Calculated properties

When Al4P3As in Pmm2 is calculated with AM05, the calculated band-gap energy is 1.3 eV.
We ran HSE06 hybrid DFT on Na2TlBiI4Br2 in P1 (remark: doubtful: it includes the strain energy of another functional's geometry) and found that its alloy formation enthalpy from the R3 parent compounds Na2TlBiI6 and Na2TlBiBr6 is 6.758 meV/atom.
We ran GGA-PBEsol on Sr3Ti2ZrO9 in P-3m1 (-1.2% biaxial strain in the (0001) plane) (remark: without LO-TO splitting) and found that its highest optical phonon frequency at Γ is 865 1/cm.
We ran r2SCAN meta-GGA on IrPt2Sn in P4/mmm and found that its density ρ is 18.24 g cm⁻³, its average nearest-neighbour interatomic distance is 2.796 Å, its cell parameter a is 3.954 Å, its c lattice constant is 4.083 Å and its mean distance d_avg of the 12 nearest atoms from the Ir site is 2.827 Å.
We ran HSE06 hybrid DFT on NbMnPt2 in I4/mmm (remark: not the ground state) and found that its frequency of the lowest Γ-point optical mode (negative values denote imaginary frequencies) is 122.7 1/cm.
We ran GFN1-xTB (tight binding) on MnP-type NiSi in Pnma (+1% biaxial strain in the (100) plane) (remark: doubtful: it relaxed to a cell whose proportions differ from the given one's by over 8%; without LO-TO splitting) and found that its highest optical phonon frequency at Γ is 287 1/cm. As measured, NiSi (Pnma) has a highest zone-centre phonon of 398 cm⁻¹ (film, Raman scattering at room temperature).
We ran r2SCAN meta-GGA on BaAgInGa2 in Imm2 and found that its near-Fermi-level density of states (DOS, window half-width ≈ 0.2 eV) is 0.368 states/eV per atom, its direction-averaged ωp is 5.351 eV and its bulk resistivity × MFP, directional mean is 14.85 10⁻¹⁶ Ω m².
We ran GGA-PBEsol on Na3H2At in I4/mmm (biaxial ε∥ = -1%, (001) plane) and found that its calculated direct gap Eg,dir is 3.520 eV.
We ran r2SCAN meta-GGA on Ba2Y2Ag2S4TeSe in Amm2 and found that its mean interatomic distance between tellurium and its 6 nearest neighbouring atoms is 3.074 Å.
When LaAgIn3 in I4mm is calculated with r2SCAN meta-GGA, the enthalpy of formation is -0.5 eV per atom.
When Mg3IrGa3Ge2 in P-62m is calculated with DFT-LDA, the volume is 17 Å^3/atom.
When CaZrBi2 in R-3m (under uniaxial strain of +2.4% in the [1-100] direction) is calculated with HSE06 hybrid DFT, the calculated band-gap energy is 0.0 eV.
We ran GGA-PBEsol on Ta3WV4Ge4 in I4mm (remark: doubtful: the cell and its end members may not have kept one structure) and found that its alloy formation enthalpy from the P4/nmm parent compounds TaVGe and WVGe is 0.250 meV/atom.
When wurtzite boron nitride (biaxial ε∥ = +0.5%, (11-20) plane) is calculated with HSE06+BSE, the exciton binding energy (lowest direct state) is 0.568 eV, the lowest bright exciton energy is 9.413 eV and the n_BSE(589 nm) is 2.196. Measurements on unstrained BN (4-coordinated) find a refractive index of 2.117 (at 589 nm). Measurements on unstrained BN (hexagonal, P63/mmc) find an exciton binding energy of 130 meV.
When InGa3AlP5 in R3m is calculated with r2SCAN meta-GGA, the frequency of the lowest Γ-point optical mode (negative values denote imaginary frequencies) is 52.15 1/cm, the isotropic average of the lattice thermal conductivity tensor at room temperature is 35.59 W/mK, the phonon thermal conductivity κph in the plane normal to c at room temperature is 42.69 W/mK and the directionally averaged lattice thermal conductivity at room temperature without isotope scattering is 36.77 W/mK.
We ran r2SCAN meta-GGA on Sc2Ag4Cu2B in I4/mmm and found that its density ρ is 7.593 g cm⁻³, its average nearest-neighbour interatomic distance is 2.317 Å, its cell parameter a is 6.046 Å, its c lattice constant is 7.887 Å and its mean distance between the Ag site and its first-shell neighbors is 2.243 Å.
We ran DFT-LDA on Sc2Se3 in C2/m (remark: without LO-TO splitting) and found that its highest optical phonon frequency at Γ is 309 1/cm.
We ran RPA@r²SCAN on 3R-silver aluminum oxide and found that its energy difference ΔE with respect to the P63/mmc phase is 1.29 meV/atom.
We ran GGA-PBEsol on BaPt2Zn2 in I4/mmm and found that its near-Fermi-level density of states (DOS, window half-width ≈ 0.2 eV) is 0.389 states/eV per atom, its G_VRH is 26.20 GPa, its Young's modulus (Voigt–Reuss–Hill average) is 71.92 GPa, its elastic modulus C11 is 123.2 GPa, its elastic modulus C12 is 62.61 GPa and its elastic modulus C13 is 88.85 GPa.
When Zr2InN in R3m is calculated with DFT-LDA, the enthalpy of formation is -1.3 eV per atom.
We ran PBEsol+U+D3(BJ)-ATM on ZnGa2Te2Se2 in C2 and found that its bulk modulus B0 is 44 GPa.
We ran r2SCAN meta-GGA on zinc-blende beryllium telluride (sheared by +3.38% between the [110] and [001] axes) and found that its calculated band-gap energy is 2.2 eV. In experiments on unstrained BeTe (zinc blende, F-43m), the band gap is 2.8 eV (300 K, indirect, optical reflection).
We ran HSE06 hybrid DFT on NaBaSrO6I in F-43m (remark: doubtful: the cell and its end members may not have kept one structure) and found that its alloy formation enthalpy from the Fm-3m parent compounds NaBa2O6I and NaSr2O6I is 6.582 meV/atom.
We ran LAK on MgCd3Te4 in I-42m and found that its calculated direct gap Eg,dir is 1.596 eV.